Calculated properties

r2SCAN+rVV10 gives C10H18BrNO4S in P21 a volume of 8.9 Å³ per atom.
r2SCAN predicts that PdAg$_2$Au$_3$ in P2$_1$/m, #11 has a volume of 16.9 Å³ per atom.
r2SCAN predicts that SrY$_2$Ni$_9$ in R$\bar{3}$m, #166 has a volume of 14.5 Å³ per atom.
r2SCAN+rVV10 gives K$_3$Bi$_2$PuTe$_6$ in C2/m, #12 a volume of 36.5 Å³ per atom.
r2SCAN predicts that ZrNi2P2 in P-3m1 has a volume of 14.3 Å³ per atom.
r2SCAN predicts that NbPd$_6$Zn in P4/mmm, #123 has a volume of 14.9 Å³ per atom.
r2SCAN+rVV10 predicts that NbMo$_2$Se$_2$S$_4$ in R3m, #160 has a volume of 19.4 Å³ per atom.
r2SCAN predicts that Na$_2$PdTeO$_6$ in P$\bar{3}$1c, #163 has a volume of 12.4 Å³ per atom.
r2SCAN gives Cr6FeRh5 in Immm a volume of 13.6 Å³ per atom.
r2SCAN predicts that Mg$_4$In$_3$Sn in Pmma, #51 has a volume of 23.0 Å³ per atom.
r2SCAN gives Ni3As in Cmcm a volume of 11.8 Å³ per atom.
r2SCAN predicts that Mn$_4$Ni$_{15}$Zn in P4/mmm, #123 has a volume of 11.1 Å³ per atom.
r2SCAN predicts that Sr$_2$CoGaN in P4/mmm, #123 has a volume of 21.7 Å³ per atom.
r2SCAN+rVV10 gives Yb(O2)F2 in C2/m a volume of 12.3 Å³ per atom.
r2SCAN+rVV10 gives AgTcCl$_6$ in C2/m, #12 a volume of 23.8 Å³ per atom.
r2SCAN+rVV10 gives Si2H6Se in P43212 a volume of 14.1 Å³ per atom. Experiment gives it a volume of 14.95 Å³/atom (diffraction).
r2SCAN+rVV10 gives (NH$_4$)$_2$SnCl$_6$ in Fm$\bar{3}$m, #225 a volume of 14.4 Å³ per atom. Experiment gives it a volume of 14.99 Å³/atom (diffraction).
r2SCAN predicts that Ca$_2$MnRh$_4$As$_3$ in P$\bar{4}$m2, #115 has a volume of 17.6 Å³ per atom.
r2SCAN+rVV10 predicts that NaTlPb$_2$Se$_4$ in P2/m, #10 has a volume of 26.6 Å³ per atom.
r2SCAN+rVV10 predicts that K3YPu2Se6 in C2/m has a volume of 29.5 Å³ per atom.
r2SCAN predicts that La$_8$Sn$_5$Bi in I$\bar{4}$, #82 has a volume of 34.1 Å³ per atom.
r2SCAN+rVV10 predicts that CaBiAuSe$_3$ in P2$_1$/m, #11 has a volume of 24.4 Å³ per atom.
r2SCAN predicts that LaIr$_2$Sn$_2$ in I4/mmm, #139 has a volume of 22.1 Å³ per atom.
r2SCAN predicts that Zr$_2$GaGe in P2$_1$/m, #11 has a volume of 18.9 Å³ per atom.
r2SCAN+rVV10 predicts that CsAg$_2$YCl$_6$ in R3, #146 has a volume of 27.6 Å³ per atom.
r2SCAN gives IrPTe in Pmn21 a volume of 19.3 Å³ per atom.
r2SCAN gives V$_5$Ga$_4$ in P6$_3$/mcm, #193 a volume of 14.3 Å³ per atom.
r2SCAN gives Y$_8$Ge$_5$P in I$\bar{4}$, #82 a volume of 24.3 Å³ per atom.
r2SCAN+rVV10 gives C$_5$H$_9$NO$_2$ in P2$_1$2$_1$2$_1$, #19 a volume of 8.1 Å³ per atom. In experiments on it, the volume is 8.85 Å³/atom (293 K, diffraction).
r2SCAN+rVV10 gives C11H11CdNO5 in P-1 a volume of 10.1 Å³ per atom.
r2SCAN+rVV10 gives EuNb$_6$Cl$_{18}$ in R$\bar{3}$, #148 a volume of 25.4 Å³ per atom.
r2SCAN predicts that ordered ScMg$_{0.5}$Hg$_{0.5}$ in Fm$\bar{3}$m, #225 has a volume of 21.8 Å³ per atom.